Q: What does PET-OMat-S (machine-learned potential) give for rhombohedral TiNiSi4 (R-3m, No. 166) (remark: without LO-TO splitting)?
A: The top zone-centre optical mode is 390 cm⁻¹.

Task: estimate the SevenNet-l3i5 (machine-learned potential) result for orthorhombic ScTaGe4 (F222, No. 22) (remark: without LO-TO splitting).
Answer: top zone-centre optical mode 298 cm⁻¹

Q: What does MACE-MPA-0+D3(BJ) (machine-learned potential) give for trigonal YScInN3 (P3m1, No. 156) (remark: without LO-TO splitting)?
A: The top zone-centre optical mode is 563 cm⁻¹.

Task: estimate the PET-MAD-S 1.6 (machine-learned potential) result for monoclinic Ta3NbC4 (C2/m, No. 12) (remark: without LO-TO splitting).
Answer: top zone-centre optical mode 626 cm⁻¹

Task: estimate the GGA-PBEsol result for rhombohedral ScAlO3 (R3c, No. 161) (remark: without LO-TO splitting).
Answer: top zone-centre optical mode 698 cm⁻¹

Q: What does PET-OMAD-S+D3(BJ) (machine-learned potential) give for orthorhombic W2MoSi6 (C222, No. 21) (remark: without LO-TO splitting)?
A: The top zone-centre optical mode is 432 cm⁻¹.

Q: What does MACE-MPA-0 (machine-learned potential) give for trigonal LaLuO3 (P3m1, No. 156) (remark: without LO-TO splitting)?
A: The top zone-centre optical mode is 504 cm⁻¹.

Q: What does MACE-MPA-0 (machine-learned potential) give for orthorhombic BeNi3Al2 (Cmmm, No. 65) (remark: without LO-TO splitting)?
A: The top zone-centre optical mode is 448 cm⁻¹.

Q: What does GGA-PBEsol give for trigonal Au2CuSn3 (P-3m1, No. 164) (remark: without LO-TO splitting)?
A: The top zone-centre optical mode is 214 cm⁻¹.

Task: estimate the PET-OMAD-S (machine-learned potential) result for trigonal SnGe2Se2Te (P3m1, No. 156) (remark: without LO-TO splitting).
Answer: top zone-centre optical mode 171 cm⁻¹

Q: What does SevenNet-0+D3(BJ) (machine-learned potential) give for monoclinic BaSeS (Cc, No. 9) (remark: without LO-TO splitting)?
A: The top zone-centre optical mode is 300 cm⁻¹.

Q: What does MACE-MPA-0+D3(BJ) (machine-learned potential) give for orthorhombic AlNbO4 (Pnc2, No. 30) (remark: without LO-TO splitting)?
A: The top zone-centre optical mode is 849 cm⁻¹.

Task: estimate the PET-MAD-S 1.6+D3(BJ) (machine-learned potential) result for monoclinic MgZnBr4 (P2/m, No. 10) (remark: without LO-TO splitting).
Answer: top zone-centre optical mode 287 cm⁻¹

Task: estimate the GGA-PBE result for VMoH (Cm) (remark: without LO-TO splitting).
Answer: top zone-centre optical mode 1487 cm⁻¹

Task: estimate the GGA-PBEsol result for monoclinic LiAgTa2Te6 (C2/m, No. 12) (remark: without LO-TO splitting).
Answer: top zone-centre optical mode 446 cm⁻¹

Q: What does SevenNet-0+D3(BJ) (machine-learned potential) give for rhombohedral NaLaOSe (R3m, No. 160) (remark: without LO-TO splitting)?
A: The top zone-centre optical mode is 285 cm⁻¹.

Task: estimate the SevenNet-0+D3(BJ) (machine-learned potential) result for orthorhombic InGa2Al2P5 (Imm2, No. 44) (remark: without LO-TO splitting).
Answer: top zone-centre optical mode 412 cm⁻¹

Q: What does PET-OMat-S (machine-learned potential) give for trigonal Si3Ge2Sn (P3m1, No. 156) (remark: without LO-TO splitting)?
A: The top zone-centre optical mode is 450 cm⁻¹.

Task: estimate the PET-OMat-S (machine-learned potential) result for trigonal AuCuSnBi (P3m1, No. 156) (remark: without LO-TO splitting).
Answer: top zone-centre optical mode 186 cm⁻¹

Q: What does PET-OMat-S (machine-learned potential) give for monoclinic FeNi6 (C2/m, No. 12) (remark: without LO-TO splitting)?
A: The top zone-centre optical mode is 285 cm⁻¹.

Task: estimate the PET-OMat-S (machine-learned potential) result for tetragonal Sc4InN5 (I4/mmm, No. 139) (remark: without LO-TO splitting).
Answer: top zone-centre optical mode 614 cm⁻¹

Task: estimate the GGA-PBEsol result for Ga3Al2AsSb4 (Imm2) (remark: without LO-TO splitting).
Answer: top zone-centre optical mode 340 cm⁻¹

Task: estimate the GGA-PBE result for orthorhombic Ni3GeSi2 (Pmmn, No. 59) (remark: without LO-TO splitting).
Answer: top zone-centre optical mode 372 cm⁻¹

Q: What does GGA-PBE give for CdHgSeTe (P3m1) (remark: without LO-TO splitting)?
A: The top zone-centre optical mode is 149 cm⁻¹.

Q: What does PET-MAD-S 1.6 (machine-learned potential) give for trigonal HgZnS2 (P3m1, No. 156) (remark: without LO-TO splitting)?
A: The top zone-centre optical mode is 323 cm⁻¹.

Q: What does MEAM (force field) give for monoclinic Co6Pd (C2/m, No. 12) (remark: without LO-TO splitting)?
A: The top zone-centre optical mode is 334 cm⁻¹.

Q: What does PET-OMAD-S+D3(BJ) (machine-learned potential) give for trigonal InGaSeTe (P3m1, No. 156) (remark: without LO-TO splitting)?
A: The top zone-centre optical mode is 258 cm⁻¹.

Task: estimate the PET-OMat-S (machine-learned potential) result for orthorhombic HfNb2CN2 (Imm2, No. 44) (remark: without LO-TO splitting).
Answer: top zone-centre optical mode 638 cm⁻¹

Q: What does GGA-PBEsol give for orthorhombic FeNbO4 (Cmmm, No. 65) (remark: not the ground state; without LO-TO splitting)?
A: The top zone-centre optical mode is 734 cm⁻¹.
As measured, FeNbO4 (monoclinic, ordered wolframite type, P2/c) has a highest zone-centre phonon of 818 cm⁻¹ (powder, Raman).

Task: estimate the PET-OMAD-S (machine-learned potential) result for TaW3 (R-3m) (remark: without LO-TO splitting).
Answer: top zone-centre optical mode 209 cm⁻¹

Task: estimate the GGA-PBE result for hexagonal Nb4C2PS (P-6m2, No. 187) (remark: without LO-TO splitting).
Answer: top zone-centre optical mode 615 cm⁻¹

Q: What does SevenNet-l3i5 (machine-learned potential) give for orthorhombic Mo3Al (Immm, No. 71) (remark: without LO-TO splitting)?
A: The top zone-centre optical mode is 280 cm⁻¹.